Crystal; Symmetry; Case; Method; Result; measured
Ag₃Mg₅; Cmmm, orthorhombic; -; HSE06 hybrid DFT; formation energy -0.2 eV/atom; -
TlMoOCl₄; C2, monoclinic; -0.75% biaxial strain in the (100) plane; PBEsol+DMFT; "largest lasting moment of a d shell in the paramagnet 0.897 μB; largest instantaneous moment of a d shell 1.716 μB"; -
Al₂CO; R3̄m, rhombohedral; +3% biaxial strain in the (11-20) plane; TPSS; theoretical smallest direct gap 0.359 eV; -
stannite Cu2CdSnS4; I-42m; -; HISS; theoretical band gap 1.8 eV; band gap = 1.29 eV (stannite, direct)
Ga₂CuLiSe₃S; Cm, monoclinic; -; DFT (PBEsol); electron effective mass 0.13 m_e; -
Ag₃Ru₃MoTa; P6̄m2, hexagonal; -; DFT (PBEsol); "elastic constant C33 395.1 GPa; elastic constant C44 79.13 GPa; Poisson's ratio (Hill average) 0.337; longitudinal speed of sound in a polycrystal 5.322 km/s; transverse speed of sound in a polycrystal 2.639 km/s; elastic Debye temperature 357.4 K"; -
ordered CaMnRhAs₁.₅P₀.₅; C2, monoclinic; -; r2SCAN meta-GGA; "density 6.365 g/cm³; mean distance to the nearest neighbour 2.476 Å; lattice constant a 5.727 Å; lattice constant b 10.36 Å; lattice constant c 5.732 Å; β of the conventional cell 90.37 °"; -
Ti; P6/mmm, hexagonal; +2.4% uniaxial strain along [1-100]; spline MEAM (force field); volume 17 Å³/atom; unstrained Ti (P63/mmc): volume = 17.64 Å³/atom (diffraction)
ordered Zr₀.₅Ti₀.₅; P6̄m2, hexagonal; 1 + 1 superlattice; DFT (PBEsol); "density of states within about 0.4 eV of the Fermi level 1.294 states/eV per atom; Drude plasma energy (mean over directions) 3.696 eV; Drude plasma energy (in the basal plane) 3.835 eV; Drude plasma energy (along c) 3.403 eV; resistivity times mean free path, ρλ (mean over directions) 14.09 10⁻¹⁶ Ω m²; resistivity times mean free path, ρλ (in the basal plane) 14.09 10⁻¹⁶ Ω m²"; -
ZrHf₂Se₄S₂; Cm, monoclinic; -; PET-MAD-S 1.6 (machine-learned potential); bulk modulus 44 GPa; -
Al₄TeSeS₂Br₄; P1, triclinic; -; r2SCAN+D4; volume 29 Å³/atom; -
CoK₂O₂F; P3̄m1, trigonal; -; HSE06 hybrid DFT; "theoretical smallest direct gap 4.244 eV; shear modulus (Hill average) 66.31 GPa; Young's modulus (Hill average) 164.1 GPa; elastic constant C11 208.6 GPa; elastic constant C12 49.17 GPa; elastic constant C13 51.30 GPa"; -
LiO; P6̄2m, hexagonal; +2% uniaxial strain along [1-100]; PET-OMAD-S (machine-learned potential); volume 8 Å³/atom; unstrained LiO (P63/mmc): volume = 8.37 Å³/atom (diffraction)
MgCdZn2Te3Se; Cm; -; DFT (PBEsol); formation energy -0.5 eV/atom; -
Ta2Mo2S7Se; P3m1; -; r2SCAN+rVV10; volume 19 Å³/atom; -
ordered In₀.₂₅Al₀.₇₅P₀.₇₅As₀.₂₅; Pmm2, orthorhombic; -0.75% biaxial strain in the (001) plane; DFT (PBEsol); "energy relative to the unstrained cell 0.879 meV/atom; mean in-plane stress, positive in tension -0.854 GPa"; -
CuAgZnSiSe4; I-4; -; HISS+SOC; volume 23 Å³/atom; -
SrMg2Zr2O7; Imm2; on the lattice of SrMg2Ti2O7; DFT (PBEsol); theoretical band gap 3.5 eV; -
2H-Au; -; -; DFT (PBEsol); volume 17 Å³/atom; volume = 17.77 Å³/atom (diffraction)
FrAgS; Cmcm; -; DFT (PBEsol); formation energy -0.6 eV/atom; -
CaZnGe; P63/mmc; -; PET-OMAD-S (machine-learned potential); volume 21 Å³/atom; -
GaFeCo₂; P4/mmm, tetragonal; on the lattice of Co2FeAl; DFT-LDA; "density of states within about 0.2 eV of the Fermi level 0.558 states/eV per atom; mean Fermi velocity 3.365 10⁵ m/s; spin polarisation near the Fermi level -1.24 %; largest spin moment on one atom 2.582 μB"; -
ordered In₀.₂₅Ga₀.₅Al₀.₂₅As; P4̄2m, tetragonal; -; r2SCAN meta-GGA; "lattice constant a 5.774 Å; lattice constant c 5.790 Å; density 4.997 g/cm³; mean distance to the nearest neighbour 2.486 Å"; -
Sc₂SrO₄; Ama2, orthorhombic; -; SevenNet-0 (machine-learned potential); lowest optical phonon at the zone centre (negative if imaginary) -42.83 cm⁻¹; -